Computed values

Compound, Symmetry, Case, observed, Method, Remark, Result
D022 VNi3, -, -, volume 11.14 Å³/atom (diffraction), MACE-MPA-0 (machine-learned potential), -, atomic volume 11.3 Å3/atom
CdMnTi2O6, #146, +1.5% biaxial strain in the (0001) plane, -, MACE-MPA-0 (machine-learned potential), -, atomic volume 12.0 Å3/atom
SnCSi2O8, C2, "-2.25% biaxial strain in the (001) plane, other dimensions held", -, PBEsol, doubtful: it includes the strain energy of another functional's geometry, total energy per atom referenced to zero strain -10.21 meV atom⁻¹
Mg6ZnSe7, #166, -, -, PBEsol, -, E_f -1.13 eV per atom
perovskite RbMnF3, -, -, -, PBEsol, -, maximum spin magnetic moment on a single atom 4.325 μ_B
cubic perovskite LaTiO3, -, -, volume 12.05 Å³/atom (diffraction), LDA, -, atomic volume 11.7 Å3/atom
CaVMn2O7, #59, -, -, PBE+U, -, atomic volume 13.3 Å3/atom
PtNiGe, #31, -, -, optB88-vdW, -, N(E) within ~0.4 eV of E_F 0.305 states/eV per atom
MgCu3O4, #156, -, -, PW91, doubtful: it includes the strain energy of another functional's geometry, E_f -0.95 eV per atom
Rh6GeSi, P4/mmm, -, -, PBE, -, E_f -0.27 eV per atom
LuBa2Cu3O6, P4/mmm, -1% biaxial strain in the (110) plane, -, r2SCAN, -, lattice strain perpendicular to the (110) planes 0.538 %
Mn5GeSi2, #38, -, -, PBE, -, atomic volume 12.8 Å3/atom
Mg3SiO5, R3m, -, -, PBE, -, calculated bandgap 2.49 eV
Ti3Si3N8, #146, -, -, PBEsol, -, electron effective mass 1.62 m0
wurtzite CdTe, P63mc, -, "CdTe (zincblende, F-43m): hole mass 0.63 m_e (300 K)", r²SCAN+rVV10, -, hole conductivity effective mass (directional harmonic mean) 0.229 m0
defect pyrochlore AgTaO3, -, -1.2% biaxial strain in the (110) plane, -, r2SCAN, -, electron effective mass 0.45 m0
rock-salt RbF, Fm-3m, -, formation enthalpy -133.2 kcal/mol (298 K), PBE, -, E_f -2.65 eV per atom
Fe2Au3, #139, -, -, MACE-MPA-0 (machine-learned potential), -, E_f 0.14 eV per atom
Y2Sc5GaN8, #123, +2% biaxial strain in the (001) plane, -, PBEsol, -, minimum optical phonon frequency ω_min at the Γ point (imaginary modes negative) -172.7 cm-1
lanarkite-type Pb2MoO5, -, -, "band gap 4.25 eV (single crystal, optical absorption edge)", rVV10, -, calculated bandgap 2.68 eV
Hf3Ti5Si8, #25, -, -, SevenNet-0 (machine-learned potential), doubtful: it relaxed to a cell whose proportions differ from the given one's by over 8%; without LO-TO splitting, maximum zone-center phonon frequency (no LO-TO splitting) 351 cm-1
HfTiZr2O8, #111, +3% uniaxial strain along [001], -, PBE, -, calculated lowest direct band-gap energy E_dir 3.401 eV
PdNiSi2, P21/m, -, -, SevenNet-l3i5 (machine-learned potential), -, atomic volume 13.7 Å3/atom
Zn4Te3S, #215, "-2.4% biaxial strain in the (001) plane, other dimensions held", -, PBE, -, electron effective mass 0.25 m0